Calculated properties

Q: What does HSE06@PBE give for the (10-10) surface of wurtzite InP (space group P63mc) (10.7 Å film)?
A: The calculated bandgap energy is 1.81 eV.
In experiments on InP (P63mc), the band gap is 1.42 eV (nanostructure, 300 K, photoluminescence).

Q: What does revPBE give for a (110) slab of KHg₂ (space group #74) (film 11.2 angstroms in thickness)?
A: The specific surface energy is 0.53 J m⁻².

Task: estimate the GLLB-SC result for SnCSi₂₂ (space group #38).
Answer: calculated bandgap energy 0.73 eV

Task: estimate the rev-vdW-DF2 result for a neutral tantalum-site vacancy in WTaS₄ (space group #187) (supercell size: 24 atoms).
Answer: near-Fermi-level density of states (DOS, window half-width ≈ 0.4 eV) 0.285 states/eV per atom

Task: estimate the PET-MAD-S 1.6 (machine-learned potential) result for a (010) slab of HfTiSi₂ (space group #11) (film 5.5 angstroms in thickness).
Answer: specific surface energy 2.02 J m⁻²

Task: estimate the DFT-PBE result for Cu4BiAs3S4 (space group Pm).
Answer: calculated bandgap energy 0.00 eV

Q: What does DFT (LDA) give for a 2D slab of r-BN (space group #160) (2 layers thick) (remark: doubtful)?
A: The CBM depth below vacuum is 1.66 eV.
When BN (cubic, F-43m) is measured, the electron affinity is -0.3 eV.

Q: What does DFT-PBEsol give for a neutral silicon-site vacancy in A15 Cr₃Si (silicon-rich, 32 atoms/cell)?
A: The energy of formation is 4.18 eV.

Task: estimate the DFT-PBEsol result for a (101̄0) slab of trigonal PtBi₂ (space group #157) (film 17.3 angstroms in thickness).
Answer: near-Fermi-level density of states (DOS, window half-width ≈ 0.2 eV) 0.540 states/eV per atom

Q: What does DFT-PBEsol give for a neutral O interstitial in B20 CoSi (space group P213) (32-atom cell, Si-rich) (remark: doubtful)?
A: The energy of formation is 2.32 eV.

Task: estimate the DFT-PBE result for a (010) slab of TaNbAl₆ (space group #12) (film 7.7 angstroms in thickness).
Answer: WF 4.34 eV

Task: estimate the DFT-PBEsol result for Zn2TeSe (space group Cm).
Answer: compression modulus 57 GPa

Task: estimate the DFT-PBE result for the (11-20) surface of B2NP (space group P3m1) (4.3 Å film).
Answer: CBM depth below vacuum 5.22 eV

Task: estimate the DFT-r2SCAN result for the (100) surface of Sn3Ge2 (space group P4/mbm) (4.0 Å film).
Answer: calculated bandgap energy 0.00 eV

Q: What does optB88-vdW give for iodine incorporated on the selenium sublattice in HfTiSe₂Te₂ (space group #10) (substitution level 1/8)?
A: The near-Fermi-level density of states (DOS, window half-width ≈ 0.4 eV) is 0.343 states/eV per atom.

Task: estimate the DFT-r2SCAN result for a sheet of Bi2Sb2S3Te3 (remark: doubtful).
Answer: CBM depth below vacuum 5.09 eV

Task: estimate the rVV10 result for ScGe2SbS5 (space group P3m1).
Answer: calculated direct gap E_g,dir 0.888 eV

Task: estimate the MACE-MPA-0 (machine-learned potential) result for a neutral phosphorus-site vacancy (next to 1 Cu and 3 Zn) in YCuZnP₂ (space group #156) (30-atom supercell, referenced to the pure elements).
Answer: energy of formation 2.39 eV

Q: What does DFT-PBEsol give for lead incorporated on the magnesium sublattice in Mg₃Sc (space group #221) (substitution level 1/24)?
A: The substitution energy is -1.01 eV.

Task: estimate the DFT-r2SCAN result for a (112̄0) slab of 3R-CaSi₂ (film 9.5 angstroms in thickness).
Answer: near-Fermi-level density of states (DOS, window half-width ≈ 0.2 eV) 0.459 states/eV per atom

Task: estimate the DFT-PBE result for selenium incorporated on the sulfur sublattice in NbPbS₂ (space group #194) (doped with 6.25% selenium) (remark: doubtful).
Answer: near-Fermi-level density of states (DOS, window half-width ≈ 0.4 eV) 0.360 states/eV per atom

Task: estimate the DFT-r2SCAN result for a neutral H vacancy in Li4RhH4 (space group I4/m) (36-atom cell, from the pure elements) (remark: doubtful: it includes the strain energy of another functional's geometry).
Answer: energy of formation 0.90 eV

Task: estimate the DFT-r2SCAN result for neutral platinum on the copper site (next to 8 Cu and 4 Pt) in PtCu₄ (space group #71) (copper-rich, 35 atoms/cell) (remark: doubtful: it includes the strain energy of another functional's geometry).
Answer: energy of formation 0.42 eV

Q: What does DFT-PBE give for LuInGaAlO₆ (space group #8)?
A: The theoretical density is 6.752 g/cc, the average nearest-neighbor distance is 1.941 Å, the a-axis lattice constant is 12.08 Å, the length of lattice vector b is 3.262 Å, the c is 6.061 Å and the lattice angle β of the conventional cell is 96.72 degrees.

Q: What does PW91 give for Sc₂AlN₃ (space group #164) (remark: doubtful: it includes the strain energy of another functional's geometry)?
A: The formation energy from the elements is -1.70 eV per atom.

Task: estimate the PBE+D3(BJ) result for In₄Ga₄S₃Se₅ (space group #6).
Answer: conduction-band effective mass 0.12 mₑ

Q: What does DFT-PBE give for the (10-10) surface of TiAl (space group P-3m1) (10.2 Å film)?
A: The near-Fermi-level density of states (DOS, window half-width ≈ 0.2 eV) is 1.007 states/eV per atom.

Q: What does rVV10 give for ZrC (space group #186)?
A: The calculated largest gap near E_F is 0.582 eV and the calculated HOMO-LUMO gap is 0.582 eV.

Q: What does r2SCAN+D3(BJ)-ATM give for HfTiZr₂O₈ (space group #21)?
A: The calculated largest gap near E_F is 3.450 eV and the calculated HOMO-LUMO gap is 3.450 eV.

Q: What does PET-OMat-S (machine-learned potential) give for Cd₆SeS₂Te₃ (space group #157)?
A: The transverse wave speed c_T in a polycrystalline solid is 1.594 km/s and the elastic Debye temperature θ_D is 168.6 K.

Task: estimate the DFT-PBEsol result for a (110) slab of rocksalt SrTe (space group #225) (film 4.7 angstroms in thickness).
Answer: ionization potential (IP) 4.64 eV

Task: estimate the DFT-PBEsol result for TaMoC₂ (space group #187).
Answer: a-axis lattice constant 2.954 Å and c 5.679 Å